First-principles data

formula; symmetry; system; method; remark; computed band gap [eV]; measured
Ag1 Ga1 Li2 Mg4; P4/mmm; -; DFT (LDA); -; 0.00; -
cubic boron nitride; -; (110) slab, 3.8 Å thin film; non-SCC DFTB+LJ (tight binding); -; 2.62; bulk BN (zincblende, F-43m): band gap = 6.4 eV (300 K)
cubic caesium tin chloride; Pm-3m; -; PBE+D3(BJ); -; 0.66; band gap = 2.83 eV (cubic perovskite, powder, 300 K, UV-visible diffuse reflectance)
Al3P2As; P3m1; (11-20) surface, 7.8 Å film; DFT-HSE06; -; 1.95; -
MgZnSe2; P3m1; (11-20) surface, 8.2 Å film; HSE06@PBE; -; 3.38; -
Ga1 In1 N4 Sc2; P21/m; (010) slab, 7.9 Å thin film; DFT-PBEsol; -; 0.70; -
Al2 Ga1 Sb3; -; slab cut parallel to the (11-20) plane, ~9 Å thick ({110} of the parent cubic lattice), outermost Sb replaced by Bi; HSE06@PBE; -; 1.00; -
Ge1 Mo1 Si1; I4mm; (110) slab, 6.9 Å thin film; DFT-r2SCAN; -; 0.00; -
Ge1 N2 O1 Si1; Cc; -; HSE06@PBE; -; 5.18; -
bcc elemental iron; Im-3m; (110) slab, 3.9 Å thin film; DFT-PBEsol; -; 0.00; bulk Fe (Im-3m): band gap = 0 eV (a metal, no gap)
Bi1 Br6 Sb1; C2; -; DFT (LDA); -; 2.16; -
Ba1 Mn2 O6 Sr1; P63/mmc; -; DFT-PBE; not the ground state; 0.54; -
Ir1 O4 Ti1; Cmmm; (010) slab, 6.5 Å thin film; PW91; -; 0.00; -
zincblende cadmium(II) selenide; -; (110) slab, 4.3 Å thin film; PBEsol+D3(BJ); -; 1.94; bulk CdSe (sphalerite, F-43m): band gap = 1.7 eV (300 K, direct)
nickelous oxide; -; slab cut parallel to the (001) plane, t ≈ 8 Å, outermost Ni atoms replaced with Zn; DFT-PBE; -; 0.00; -
Mo1 Nb2 S4 Se4 Ta1; -; nanosheet; GFN1-xTB (tight binding); -; 0.00; -